Computed values

formula & symmetry & theory & volume [Å³ per atom] & measured \\
\hline
rhombohedral Li₃Se₈U₃V & R3̄m & r2SCAN & 24.4 & - \\
Sc3Pd2CuAl3 & P-62m & r2SCAN & 17.1 & - \\
monoclinic PbS₈Si₂Y₂ & Cc & r2SCAN & 22.9 & - \\
monoclinic Au₃Mg₂Zn₄ & C2/m & r2SCAN & 15.9 & - \\
Li2PaSe3 & Immm & r2SCAN & 23.3 & - \\
tetragonal Rh₂ScZr & P4/mmm & r2SCAN & 17.2 & - \\
orthorhombic Cs₂KSb₂Sc & Ibam & r2SCAN+rVV10 & 42.2 & - \\
FePd5Pt6 & Immm & r2SCAN & 14.9 & - \\
triclinic C₃₀H₃₀HgN₄ & P1̄ & r2SCAN+rVV10 & 9.1 & - \\
trigonal RhTiZn & P3̄m1 & r2SCAN & 14.4 & - \\
hexagonal GaSb₂Sc₆ & P6̄2m & r2SCAN & 22.9 & - \\
rhombohedral Li₄Np₃PaTe₈ & R3̄m & r2SCAN+rVV10 & 29.4 & - \\
tetragonal AgCa₅Cu₂ & I4/mcm & r2SCAN & 27.7 & - \\
CaMn3O6 & Cmc21 & r2SCAN+U & 11.5 & CaMn3O6 (P21/c): volume 10.85 Å³/atom (diffraction) \\
perovskite CuF₃Rb & I4/mcm & r2SCAN+U & 14.2 & - \\
hexagonal BLiPt₃ & P6̄2m & r2SCAN & 13.8 & volume 13.63 Å³/atom (diffraction) \\
orthorhombic B₂Mn₅NiO₁₀ & Pmc2₁ & r2SCAN+U & 10.1 & - \\
orthorhombic AgBiCeS₄ & Imma & r2SCAN+rVV10 & 26.0 & - \\
trigonal BaF₉Mn₂Tl₃ & P3̄m1 & r2SCAN+U & 18.3 & - \\
monoclinic La₃NSe₃ & P2₁/c & r2SCAN+rVV10 & 26.4 & - \\
orthorhombic AgBr₄LiMg & Imma & r2SCAN+rVV10 & 25.6 & - \\
rhombohedral La₃Na₃Te₈Zr & R3̄m & r2SCAN+rVV10 & 35.1 & - \\
tetragonal GaNi₄Sc₂Si₃ & P4̄m2 & r2SCAN & 13.9 & - \\
rhombohedral Ca₂GaPt₃ & R3̄m & r2SCAN & 18.5 & - \\